DFT results

When BaLaCuO4 (I4mm) (+3% biaxial strain in the (001) plane) is calculated with HSE (remark: doubtful: it relaxed to a cell whose proportions differ from the given one's by over 8%), the calculated energy gap is 0.0 eV.
We ran HSE on triclinic TaAsP (P1̄, no. 2) and found that its calculated energy gap is 0.0 eV.
We ran PBEsol0+SOC on CdB2O4 (Cccm) (+1.6% uniaxial strain along [100]) and found that its calculated energy gap is 5.6 eV.
We ran SCAN on monoclinic Hg₂Cd₂SeS₂Te (Pm, no. 6) (-2% uniaxial strain along [010]) and found that its calculated energy gap is 0.0 eV.
We ran HSE on tetragonal SnAu₂Ti (P4/mmm, no. 123) and found that its calculated energy gap is 0.0 eV.
When tetragonal Cs₂SeI₄ (I4/mmm, no. 139) (+3% biaxial strain in the (001) plane, other dimensions held) is calculated with DD-RSH-CAM, the calculated energy gap is 3.8 eV.
When rhombohedral Rh₄PtIr₃ (R3̄m, no. 166) is calculated with HSE, the calculated energy gap is 0.0 eV.
When cubic Rh (Fm3̄m, no. 225) is calculated with HSEsol, the calculated energy gap is 0.0 eV. Experiment gives Rh (Fm-3m) a band gap of 0 eV (a metal, no gap).
When rhombohedral WSTe (R3m, no. 160) (at 3 GPa) is calculated with DFT-LDA, the calculated energy gap is 0.4 eV.
When orthorhombic HgMg₂STe₂ (Imm2, no. 44) is calculated with DFT-LDA, the calculated energy gap is 1.0 eV.
When HfMg5 (P2/m) is calculated with HSE, the calculated energy gap is 0.0 eV.
We ran DD-RSH-CAM on tetragonal ZnRb₂GeSe₄ (I4̄2m, no. 121) and found that its calculated energy gap is 3.4 eV.